Simulation summary

BaAu2Bi4 in P42/mnm, (201) surface / r²SCAN+rVV10 / specific surface energy 0.55 J/m^2
Ti10Si3As3 in P-62m / r²SCAN / formation energy -0.89 eV/atom
L12 VPd3 / r²SCAN / V/N 14.6 Å³ per atom; vs observed: VPd3 (I4/mmm): volume = 14.34 Å³/atom (diffraction)
In27AsP26 in F-43m / r²SCAN+rVV10 / net magnetization 0.00 Bohr magnetons per atom
InNbO3 in P1 / HSE06 / net magnetization 0.00 Bohr magnetons per atom
Na2MgSiO4 in Pc, (010) surface / r²SCAN (remark: about 0.4 eV less on a face of like energy) / electron affinity (semilocal DFT) 1.24 eV / E_vac − E_VBM (semilocal DFT) 5.80 eV
BaGeS3 in P21/c / r²SCAN+rVV10 / theoretical density 3.84 g/cc / E_hull (compound itself excluded from the hull) -5 meV/atom / cohesive energy E_c 4.45 eV/atom; vs observed: BaGeS3 (orthorhombic): density = 3.8 g/cm³
Mn6AgGeN2 in P4/mmm / r²SCAN / maximum local magnetic moment 3.33 Bohr magnetons / magnetization 0.00 T / unsigned degree of spin polarisation at E_F 13 %
RbSmGeSe4 in P212121 / r²SCAN+rVV10 / V/N 29.8 Å³ per atom; vs observed: volume = 29.92 Å³/atom (298 K, diffraction)
Cu2CdGeTe2S2 in C2, (100) surface / r²SCAN / specific surface energy 0.30 J/m^2
CdSc2Se4 in Fd-3m, (310) surface / r²SCAN+rVV10 / specific surface energy 0.75 J/m^2
Sc6Mg5Hg in Cmmm / r²SCAN+rVV10 / modulus of elasticity in shear 34 GPa / E 85 GPa